First-principles data

DFT (PBEsol) predicts that a (100) slab of yttrium scandium indium nitride YSc2InN4 [#119] (9.3-Å-thick slab) has a calculated E_g^dir of 0.982 eV.

DFT-LDA gives a slab model of the (001) surface of barium iridium oxide Ba2IrO4 (ca. 13 Å thick, in the ordered crystal's own setting, outermost Ba sites occupied by Sr) a work function of 3.15 eV.

PBE+D3(BJ) predicts that a (001) slab of GeSi3O8 [#71] (9.1-Å-thick slab) has an electron affinity of 5.32 eV.

DFT (PBE) gives a (001) slab of niobium aluminum telluride Nb4AlTe8 [#216] (5.6-Å-thick slab) a DOS near E_F (about ±0.2 eV) of 0.968 states/eV per atom.

DFT (PBE) predicts that Ga4Sb3P [#215] has a bulk modulus B of 50 GPa.

DFT (PBEsol) gives neutral indium on the aluminum site (site 2 of 2) in indium gallium aluminum arsenide In2Ga3Al2As7 [#1] (relative to the pure elements, supercell of 28 atoms) an E_form of 0.50 eV.

MACE-MPA-0+D3(BJ) (machine-learned potential) predicts that a neutral P vacancy (next to 2 Al and 2 In) in InAl2P3 [Imm2] (30-atom cell, from the pure elements) has an E_form of 2.38 eV.

HSE06 hybrid DFT gives the indium aluminum oxide InAl3O6 [#8] a calculated widest band gap in the vicinity of the Fermi level of 5.064 eV and a calculated E_LUMO − E_HOMO of 5.064 eV.

PET-OMat-S (machine-learned potential) gives B2 CoBe a cell volume per atom of 8.7 Å^3/atom. In experiments on it, the volume is 8.85 Å³/atom (diffraction).

HSE06@PBE gives a (11-20) slab of wurtzite ZnTe (6.4-Å-thick slab) a calculated band-gap energy of 2.65 eV. Experiment gives ZnTe (P63mc) an optical gap of 3.13 eV (nanostructure, 1.5 nm, (11-20) face, UV-Vis absorption).

DFT (PBEsol) gives neutral tin on the tellurium site in tin telluride SnTe2 [#141] (24-atom supercell) a mean outward relaxation of the nearest neighbours around the defect of 0.065 Å and a maximum host-atom displacement of 0.346 Å.

RPBE predicts that Cd2SO [#123] has a cell volume per atom of 18.1 Å^3/atom.